First-principles data

The (112) surface of Fe2CoRh (Pmma) was studied in DFT (r2SCAN), where its surface energy equals 2.31 J/m².
cubic C₃Lu₄ (I4̄3d) (carriers: electrons) was studied in hybrid DFT (HSE06), where its electron mass in HSE06, in the lightest direction equals 0.30 mₑ, its electron mass in HSE06, in the heaviest direction equals 0.30 mₑ, its assured density-of-states mass of the electrons in HSE06 equals 0.69 mₑ, its complexity factor of the electrons in HSE06 equals 3.5, its assured complexity factor of the electrons in HSE06 equals 3.5 and its least vertical distance from the electrons' band to the next, near its edge, in HSE06 equals 0.00 eV.
Within DFT (r2SCAN), Cu4Zn (I4/m) is found to have a volume of 11.8 Å³ per atom.
Within DFT (r2SCAN), cubic Cu₃LaO₄ (Pm3̄n) is found to have a chroma C* of 6, a lightness L* of 50, a redness a* of -3, a yellowness b* of -5, a least plasma energy over polarisations of 1.25 eV and a ratio of the second-greatest to the greatest of the three principal plasma energies of 0.82.
rhombohedral CaN₂Sn (R3̄m) was studied in hybrid DFT (HSE06), where its calculated least direct gap equals 2.90 eV and its calculated band gap with spin-orbit coupling equals 2.84 eV. Measurements on it find a band gap of 2.3 eV (UV-vis diffuse reflectance).
cubic BeLiNiSi (F4̄3m) was studied in r2SCAN+rVV10, where its formation energy equals -0.34 eV per atom.
ScCu3Al2 (P63/mmc) was studied in DFT (r2SCAN), where its calculated band gap equals 0.00 eV.
Within DFT (r2SCAN), the (210) surface of Cs4VSe4 (P42/nmc) is found to have a surface energy of 0.15 J/m².